GdAu3Al7 (R-3c): theory against experiment

### Lattice constant a
| source | value | notes |
|---|---|---|
| PBE+U | 8.114 Å | calculated |
| GGA-PBE | 8.121 Å | calculated |
| experiment | 8.038 Å | single crystal, 295 K, single-crystal X-ray diffraction |

### Volume
| source | value | notes |
|---|---|---|
| MACE-MPA-0 (machine-learned potential) | 18.26 Å³/atom | calculated |
| PBE+U | 18.28 Å³/atom | calculated |
| r2SCAN meta-GGA | 17.94 Å³/atom | calculated |
| GGA-PBE | 18.31 Å³/atom | calculated |
| experiment | 17.76 Å³/atom | diffraction |

### Lattice constant c
| source | value | notes |
|---|---|---|
| PBE+U | 21.16 Å | calculated |
| GGA-PBE | 21.15 Å | calculated |
| experiment | 20.947 Å | diffraction |